monoclinic Ge₄InBi₃Te₁₀ (Pm) by WC (remark: doubtful: it includes the strain energy of another functional's geometry) -> heat of formation -0.10 eV per atom
monoclinic ordered TiSi₀.₅Ge₀.₅ (P2/m), uniaxial ε_[100] = -3.6%, ε_⊥ = 0 by PET-OMat-S (machine-learned potential) -> elastic strain energy 11.82 meV per atom, uniaxial stress (tension positive) -7.252 GPa
K2Na2OI2 (I4/mmm) by PBEsol (remark: doubtful) -> harmonic average of the effective mass of holes over crystal directions 1.468 mₑ
trigonal Mg₂SrP₂ (P3̄m1) by PBE -> cell volume per atom 23.4 Å^3/atom
β-NaFeO2-type magnesium silicon nitride, uniaxial ε_[010] = +2.4%, ε_⊥ = 0 by PET-OMat-S (machine-learned potential) (remark: without LO-TO splitting) -> maximum zone-center phonon frequency (no LO-TO splitting) 914 cm⁻¹ [experimental value: unstrained MgSiN2 (wurtzite-derived orthorhombic, Pna21): highest zone-centre phonon = 1026 cm⁻¹ (powder, Raman)]
monoclinic NbVBi₃O₉ (P2₁) by PBE+U -> total magnetic moment per atom 0.07 μB/atom
cubic ordered Ga₀.₂₅Al₀.₇₅N (P4̄3m) by GW (G0W0@PBEsol) -> computed minimum vertical band gap 4.809 eV [experimental value: Ga0.25Al0.75N (alloy, P63mc): band gap = 5.2 eV (film, doped, 295 K, photoluminescence)]
orthorhombic Zn₂CrTe₃ (Imm2) by MACE-MPA-0 (machine-learned potential) -> lowest zone-center optical phonon frequency (negative if imaginary) 48.55 cm⁻¹